tetragonal BeZnTe2 (P-4m2), neutral missing Be atom, 32-atom cell
functional: CAM-B3LYP
remark: doubtful: the run may have ended in a false, metastable or unconverged electronic or spin state
calculated largest eigenvalue gap in the neighborhood of the Fermi level: 3.386 eV
calculated HOMO-LUMO energy gap ΔEHL: 0.000 eV
total spin moment ms of the cell: 0.250 Bohr magnetons
largest on-site spin moment: 0.021 Bohr magnetons

tetragonal Zn3S2Se (I-4m2), neutral S antisite on the Se site, 30-atom cell
functional: GAM
calculated largest eigenvalue gap in the neighborhood of the Fermi level: 1.925 eV
calculated HOMO-LUMO energy gap ΔEHL: 1.925 eV

rhombohedral MnB2GeO6 (R-3), substitutional Sn on the B site, 1 in 8
functional: DFT-PBEsol
remark: doubtful: the moment doesn't fit the electron count, so bands are partly filled on this k-mesh
calculated largest eigenvalue gap in the neighborhood of the Fermi level: 1.152 eV
calculated HOMO-LUMO energy gap ΔEHL: 0.000 eV

monoclinic SnGe6STe6 (Cm), neutral missing Ge atom (site 6 of 6), 42-atom cell
functional: hybrid DFT (HSE06)
calculated largest eigenvalue gap in the neighborhood of the Fermi level: 0.656 eV
calculated HOMO-LUMO energy gap ΔEHL: 0.000 eV

24R-SiC, substitutional Ga on the Si site (site 3 of 8), 3.12% Ga
functional: hybrid DFT (HSE06)
calculated largest eigenvalue gap in the neighborhood of the Fermi level: 2.239 eV
calculated HOMO-LUMO energy gap ΔEHL: 0.000 eV
observed: undoped SiC (24-layer polytype, R3m): band gap = 2.73 eV (optical)

monoclinic Mg4TiSiO8 (C2/m), neutral missing O atom (next to 3 Mg and 1 Ti), 28-atom cell
functional: DFT (r2SCAN)
calculated largest eigenvalue gap in the neighborhood of the Fermi level: 2.388 eV
calculated HOMO-LUMO energy gap ΔEHL: 0.229 eV

BaAlBO3F2 (P63/m)
functional: hybrid DFT (HSE06)
calculated largest eigenvalue gap in the neighborhood of the Fermi level: 8.176 eV
calculated HOMO-LUMO energy gap ΔEHL: 8.176 eV
observed: BaAlBO3F2 (P-62c): optical gap = 7.52 eV (UV absorption edge)

MgO2 (Pa-3), Bi substituting for Mg, 1 in 16
functional: RS-DDH
remark: doubtful: a hybrid seldom loses a moment, so this one has probably kept a false state from its start
calculated largest eigenvalue gap in the neighborhood of the Fermi level: 3.987 eV
calculated HOMO-LUMO energy gap ΔEHL: 0.000 eV
total spin moment ms of the cell: 0.000 Bohr magnetons
largest on-site spin moment: 0.000 Bohr magnetons
observed: MgO2 (Pa-3): optical gap = 4.41 eV (nanostructure, UV-Vis absorption)

Sr3In2P4 (Pnnm), Tl substituting for In, 12.5% Tl
functional: B3PW91
calculated largest eigenvalue gap in the neighborhood of the Fermi level: 1.573 eV
calculated HOMO-LUMO energy gap ΔEHL: 1.573 eV

cubic antiperovskite Ca3GeO, substitutional Cu on the Ca site, 1 in 21
functional: hybrid DFT (HSE06)
calculated largest eigenvalue gap in the neighborhood of the Fermi level: 0.434 eV
calculated HOMO-LUMO energy gap ΔEHL: 0.000 eV
observed: undoped Ca3GeO (Imma): band gap = 0.8 eV (powder, diffuse reflectance)

melilite-type Sr2CuSi2O7, substitutional N on the O site (site 1 of 3), 7.14% N
functional: TASK
remark: doubtful
calculated largest eigenvalue gap in the neighborhood of the Fermi level: 4.301 eV

Sc2InN3 (P2/m)
functional: MN15
calculated largest eigenvalue gap in the neighborhood of the Fermi level: 3.492 eV
calculated HOMO-LUMO energy gap ΔEHL: 3.492 eV

rhombohedral Sc2PbZrO6 (R3), substitutional Fe on the Sc site (site 2 of 2), 1 in 8
functional: DFT (r2SCAN)
calculated largest eigenvalue gap in the neighborhood of the Fermi level: 1.757 eV
calculated HOMO-LUMO energy gap ΔEHL: 1.757 eV

monoclinic Sc4GaAl3N8 (Cm), neutral Ga self-interstitial, 32-atom cell
functional: DFT-PBEsol
remark: doubtful
calculated largest eigenvalue gap in the neighborhood of the Fermi level: 0.618 eV

WMoSSe3 (R3m), Cl substituting for S, 1 in 4
functional: HSE06+D3(BJ)
calculated largest eigenvalue gap in the neighborhood of the Fermi level: 0.733 eV
calculated HOMO-LUMO energy gap ΔEHL: 0.000 eV

tetragonal FeGa3 (P42/mnm)
functional: hybrid DFT (HSE06)
calculated largest eigenvalue gap in the neighborhood of the Fermi level: 0.969 eV
calculated HOMO-LUMO energy gap ΔEHL: 0.969 eV

rhombohedral Al2PSb (R3m), substitutional Te on the Sb site (site 2 of 2), 1 in 8
functional: DFT (r2SCAN)
calculated largest eigenvalue gap in the neighborhood of the Fermi level: 0.773 eV
calculated HOMO-LUMO energy gap ΔEHL: 0.000 eV

hexagonal BeLa3CrS7 (P63), neutral O in an interstitial position, 24-atom cell
functional: hybrid DFT (HSE06)
remark: not the ground state
calculated largest eigenvalue gap in the neighborhood of the Fermi level: 2.138 eV
calculated HOMO-LUMO energy gap ΔEHL: 2.138 eV
total spin moment ms of the cell: 6 Bohr magnetons
largest on-site spin moment: 2.946 Bohr magnetons

Ag2SnTe3 (Cc), neutral Sn interstitial, 36-atom cell
functional: HLE17
calculated largest eigenvalue gap in the neighborhood of the Fermi level: 0.353 eV
calculated HOMO-LUMO energy gap ΔEHL: 0.353 eV
observed: undoped Ag2SnTe3 (phase not stated): band gap = 0.08 eV (electrical)

trigonal PbPoMnO6 (P312)
functional: sX-LDA
calculated largest eigenvalue gap in the neighborhood of the Fermi level: 0.575 eV
calculated HOMO-LUMO energy gap ΔEHL: 0.575 eV
largest on-site spin moment: 3.674 Bohr magnetons

hexagonal YGaO3 (P63cm), substitutional Hf on the Ga site, 1 in 6
functional: hybrid DFT (HSE06)
remark: doubtful: the k-mesh, or the interpolation on it, may be too coarse
calculated largest eigenvalue gap in the neighborhood of the Fermi level: 3.951 eV

monoclinic Bi3SbSe3Te3 (Cm)
functional: HSE06+D3(BJ)
calculated largest eigenvalue gap in the neighborhood of the Fermi level: 0.706 eV
calculated HOMO-LUMO energy gap ΔEHL: 0.706 eV

rhombohedral KGdTe2 (R-3m), neutral missing Gd atom, 28-atom cell
functional: DD-r2SCANH
remark: doubtful: the k-points may have missed a band edge, or a crossing of bands
calculated largest eigenvalue gap in the neighborhood of the Fermi level: 2.037 eV

triclinic MnTiVSe4 (P1), substitutional Hf on the Ti site, 1 in 4
functional: sX-LDA
calculated largest eigenvalue gap in the neighborhood of the Fermi level: 0.912 eV
calculated HOMO-LUMO energy gap ΔEHL: 0.912 eV
total spin moment ms of the cell: 0.000 Bohr magnetons
largest on-site spin moment: 4.669 Bohr magnetons

triclinic NbSeO5 (P1), substitutional Sc on the Nb site (6-fold site), 1 in 4
functional: hybrid DFT (HSE06)
calculated largest eigenvalue gap in the neighborhood of the Fermi level: 4.131 eV
calculated HOMO-LUMO energy gap ΔEHL: 4.131 eV

monoclinic In4TeS3 (Pm), neutral missing Te atom, 32-atom cell
functional: WC
calculated largest eigenvalue gap in the neighborhood of the Fermi level: 1.009 eV
calculated HOMO-LUMO energy gap ΔEHL: 1.009 eV

orthorhombic SiGe (Pmmn), neutral Si antisite on the Ge site, 32-atom cell
functional: hybrid DFT (HSE06)
calculated largest eigenvalue gap in the neighborhood of the Fermi level: 0.756 eV
calculated HOMO-LUMO energy gap ΔEHL: 0.756 eV
observed: Si0.5Ge0.5 (alloy, amorphous): optical gap = 1.45 eV (film, hydrogenated a-Si,Ge:H, about 50 at.% Ge, glow discharge, Tauc plot)

monoclinic GdNbO4, substitutional Zr on the Nb site, 1 in 4
functional: DD-r2SCANH
calculated largest eigenvalue gap in the neighborhood of the Fermi level: 4.521 eV
calculated HOMO-LUMO energy gap ΔEHL: 0.801 eV
total spin moment ms of the cell: 27 Bohr magnetons
largest on-site spin moment: 6.951 Bohr magnetons
observed: GdNbO4 (C2/c): optical gap = 4.93 eV (from a fit that allows for excitons, at an unstated temperature, by diffuse reflectance, on a powder)

triclinic Mg2Cu4Si2S2SbTe5 (P1), middle pair
functional: rev-vdW-DF2
calculated largest eigenvalue gap in the neighborhood of the Fermi level: 0.552 eV
calculated HOMO-LUMO energy gap ΔEHL: 0.000 eV

monoclinic Sr2Cu2ZrSe5 (C2/m), neutral Se self-interstitial, 30-atom cell
functional: DFT (r2SCAN)
calculated largest eigenvalue gap in the neighborhood of the Fermi level: 0.610 eV
calculated HOMO-LUMO energy gap ΔEHL: 0.610 eV

monoclinic Ag2HgSnSSe3 (Cm)
functional: hybrid DFT (HSE06)
calculated largest eigenvalue gap in the neighborhood of the Fermi level: 0.519 eV
calculated HOMO-LUMO energy gap ΔEHL: 0.519 eV

rhombohedral Sc2CoSnO6 (R3), substitutional S on the O site (site 1 of 2), 1 in 24
functional: hybrid DFT (HSE06)
remark: doubtful: the cell isn't fully relaxed
calculated largest eigenvalue gap in the neighborhood of the Fermi level: 3.971 eV
calculated HOMO-LUMO energy gap ΔEHL: 3.971 eV
total spin moment ms of the cell: 12 Bohr magnetons
largest on-site spin moment: 2.698 Bohr magnetons